| compound | space group | case | functional | remark | calculated E_gap [eV] | expt. |
|---|---|---|---|---|---|---|
| CaCu2GeSe4 | I-42m, No. 121 | - | HSE12s | - | 2.02 | - |
| Fe4Co3Mn | Pmmm | - | PBEsol+DMFT | - | 0.00 | - |
| TaNb2VC2 | P3m1, No. 156 | (11-20) surface, 9.2 Å slab | HISS+SOC | - | 0.00 | - |
| CoGa2 | I4/mmm, No. 139 | (100) surface, 7.9 Å slab | TM | - | 0.00 | - |
| Sr2Ag2Ga | C2/c, No. 15 | (100) surface, 10.0 Å slab | HISS | - | 0.00 | - |
| AgTeF6 | Fm-3m, No. 225 | - | TM | - | 0.00 | - |
| Ba2In3Bi2 | - | (100)-oriented film, ca. 12 Å thick, in the ordered crystal's own setting | DFT (LDA) | - | 0.00 | - |
| Hf3TiTe8 | R-3m, No. 166 | - | rVV10 | - | 0.00 | - |
| In4TeSe2S | Pm, No. 6 | - | HSE06+D3(BJ) | - | 1.22 | - |
| BaGaBi | P3m1, No. 156 | - | MN15 | - | 1.47 | - |
| BaSnBi2 | - | (001)-oriented film, thickness: approx. 9 Å, indexing: ordered cell, substitution: P for outermost Bi | DFT-r2SCAN | - | 0.00 | - |
| Co2GaGe2 | P-3m1 | (0001) surface, 14.1 Å film | WC | - | 0.00 | - |
| CsBi2F7 | - | (100) film, about 7 Å thick (on the ordered crystal's own axes), with H for the outermost F | DFT-r2SCAN | - | 4.11 | - |
| Hf4CuZn | P4/mcc, No. 124 | (101) surface, 7.9 Å slab | DFT-HSE06 | - | 0.00 | - |
| Ti4CrN5 | I4/mmm, No. 139 | - | DFT-PBEsol | not the ground state | 0.00 | - |
| Y5Ag | P4/mmm, No. 123 | - | HSEsol | - | 0.00 | - |
| Cu2GeS3 | Imm2 | (010) surface, 16.5 Å film | DFT-HSE06 | - | 0.71 | bulk Cu2GeS3 (Cc): band gap 1.59 eV (exciton photoluminescence) |
| stannite Cu2HgGeTe4 | - | (100) surface, 12.3 Å slab | DFT-PBEsol | doubtful: the gap is so narrow that the bands may be crossed or inverted | 0.06 | - |
| BaMgO2 | Pnma, No. 62 | - | sX-LDA | - | 4.59 | - |
| HfZr2S6 | P-31m, No. 162 | freestanding sheet, number of layers: 2 | HSE06+D3 | - | 1.97 | - |
| InAl4As3Sb2 | Cm, No. 8 | - | HSE12 | - | 2.00 | - |
| Pb7S3Se4 | C2/m, No. 12 | - | DFT-PBEsol | - | 0.17 | - |
| BaTa2Se5S | Cm | - | DFT-HSE06 | - | 1.48 | - |
| RbKCdO2 | I4mm, No. 107 | (110) surface, 8.5 Å slab | DFT-HSE06 | - | 3.06 | - |
| La3InGe | Fmmm, No. 69 | - | DFT-HSE06 | - | 0.00 | - |
| Au2Ag3 | - | (0001)-oriented film, roughly 12 Å in thickness, a {111} face of the cubic parent, outermost silver substituted with copper | DFT-r2SCAN | - | 0.00 | - |
| Mo2CSi | P-6m2, No. 187 | (11-20) surface, 4.4 Å slab | DFT-HSE06 | - | 0.00 | - |
| W2BC2 | Imm2, No. 44 | - | N12 | - | 0.00 | - |
| WTaAs3 | C2/m, No. 12 | (100) surface, 22.1 Å slab | DFT-HSE06 | - | 0.00 | - |
| Co3Ni2Ag | P-6m2 | (11-20) surface, 6.4 Å film | DFT-r2SCAN | - | 0.00 | - |
| BaYZn2Ge2 | P-3m1, No. 164 | (11-20) surface, 4.2 Å slab | DFT-HSE06 | - | 0.00 | - |
| Nb5Mo3 | P4/mmm, No. 123 | (110) surface, 11.3 Å slab | DFT-HSE06 | - | 0.00 | - |